As measured, BaCu2O2 (I41/amd) has a volume of 16.48 Å³/atom (diffraction).
Task: estimate the r²SCAN result for tetragonal BaCu2O2 (I41/amd, no. 141).
Answer: volume per atom 16.5 Å³/atom

Task: estimate the r²SCAN result for Zn on ZnS(110).
Answer: interfacial energy 0.807 J/m^2

Task: estimate the r2SCAN+rVV10 result for Ta(110) on a WS2(0001) substrate (remark: this method failed a lab check: work of separation).
Answer: interface separation energy 1.48 J/m^2

Task: estimate the r2SCAN+rVV10 result for P6/mmm YCo5(0001) on Fm-3m Mg2Si(111).
Answer: minimum distance across the interface d_min 2.29 Å and potential step due to the interface dipole 1.23 eV